crystal; symmetry; system; experiment; functional; remark; highest Γ-point phonon frequency [1/cm]
trigonal In4PAs3; P3m1; -; -; PET-OMat-S (machine-learned potential); without LO-TO splitting; 292
hexagonal titanium disulfide (TiS2); P63/mmc; uniaxial strain ε = -0.5% along [0001]; -; LDA; without LO-TO splitting; 403
zinc-blende InP; F-43m; +1% biaxial strain in the (001) plane; unstrained InP (zinc blende (B3), F-43m): highest zone-centre phonon = 306.9 cm⁻¹ (confocal micro-Raman); Vashishta (force field); without LO-TO splitting; 314
O3-type NaCrS2; R-3m; -; -; PBE; without LO-TO splitting; 319
NbCoSn half-Heusler; -; +1.5% biaxial strain parallel to (001), zero out-of-plane strain; -; PBEsol; without LO-TO splitting; 245
hexagonal germanium carbide (GeC); P63/mmc; external pressure of 1 GPa; -; LDA; without LO-TO splitting; 899
orthorhombic TaNb3N4; Pmm2; -; -; PET-MAD-S 1.6 (machine-learned potential); without LO-TO splitting; 629
monoclinic LiSbSe2; Cm; -; -; PET-MAD-S 1.6 (machine-learned potential); without LO-TO splitting; 242
rock-salt lanthanum monoselenide; -; -; -; PET-OMat-S (machine-learned potential); without LO-TO splitting; 175
NbAlN2; P-3m1; -2.4% biaxial strain in the (0001) plane; -; PBE; without LO-TO splitting; 721
orthorhombic HfSnO4; Cmmm; -0.8% isotropic strain within the (010) plane; -; PBEsol; without LO-TO splitting; 778
orthorhombic InGa2As3; Imm2; +1% isotropic strain within the (010) plane; -; MACE-MPA-0 (machine-learned potential); without LO-TO splitting; 240